Simulation summary

copper metasilicate [Pmn21] by DFT-PBE → atomic volume 14.4 Å³/atom [expt.: CuSiO3 (R-3): volume = 15.50 Å³/atom (diffraction)]
CuInW2O8 (copper indium tungsten oxide) [P2] by GW (G0W0 from PBEsol) → theoretical min. direct gap 1.236 eV